Calculated properties

Cd5SSeTe3 (space group R3m, rhombohedral) by HSE06 hybrid DFT => volume 32 A^3/atom
TaNbW6 (space group P4/mmm, tetragonal) by DFT (PBEsol) (remark: doubtful: it relaxed to a cell whose proportions differ from the given one's by over 8%) => volume 16 A^3/atom
InGa2 (space group I4/mmm, tetragonal) by vdW-DF3-opt1 => volume 21 A^3/atom
CuNi2IO6 (space group R3, rhombohedral) by r2SCAN meta-GGA => volume 11 A^3/atom
MgO (space group R3m, rhombohedral) by r2SCAN meta-GGA => volume 12 A^3/atom [experimental value: MgO (Fm-3m): volume = 9.33 Å³/atom (diffraction)]
C6H22Br4N2Sn (space group P-1), at 3 GPa by HSE06+D3(BJ) => volume 10 A^3/atom
CH3GeNO (space group Pnma, orthorhombic) by rVV10 => volume 12 A^3/atom
Ta2OsIr2NiZn2 (space group C222), at 15 GPa by r2SCAN meta-GGA => volume 14 A^3/atom
Ga5P2As2Sb (space group R3m, rhombohedral) by GFN1-xTB (tight binding) => volume 24 A^3/atom
C7H3F2P (space group P21/m, monoclinic) by r²SCAN+D3(BJ) => volume 13 A^3/atom
Rb3MnO4 (space group I-42m, tetragonal), at a pressure of 2 GPa by r2SCAN meta-GGA => volume 20 A^3/atom
Bi2TeO6 (space group Cmce, orthorhombic), at a pressure of 3 GPa by PET-OMat-S (machine-learned potential) => volume 14 A^3/atom
Au2Pd3NiIn2 (space group Amm2, orthorhombic) by MACE-MPA-0 (machine-learned potential) => volume 17 A^3/atom
LuYAsSb (space group R3m) by r2SCAN meta-GGA => volume 26 A^3/atom
Cs2Ba2STe2 (space group C2/m) by HSE06 hybrid DFT => volume 46 A^3/atom
Zr2Ti2Ru3N7 (space group R3m), -0.5% biaxial strain in the (0001) plane by HSE06 hybrid DFT => volume 10 A^3/atom
Sc2W2BC2 (space group P1, triclinic) by HSE06 hybrid DFT => volume 13 A^3/atom
LiCoC4O4 (space group P-43m, cubic), at a pressure of 2 GPa by DFT (PBEsol) => volume 16 A^3/atom
TaNiCo4 (space group F-43m, cubic) by mBEEF (remark: doubtful) => volume 12 A^3/atom
CaTi2In4 (space group I4/mmm, tetragonal) by OFR2 => volume 22 A^3/atom
In2B2P3As (space group P3m1) by PET-MAD-S 1.6 (machine-learned potential) => volume 17 A^3/atom
BaLuCuNiO5 (space group P4mm, tetragonal) by DFT-LDA => volume 11 A^3/atom
Pd10InHgSe2 (space group I4/mmm, tetragonal), +1% (001) biaxial strain by PET-MAD-S 1.6 (machine-learned potential) => volume 17 A^3/atom
Ta4VMn5 (space group P4/mmm, tetragonal) by MACE-MPA-0 (machine-learned potential) => volume 14 A^3/atom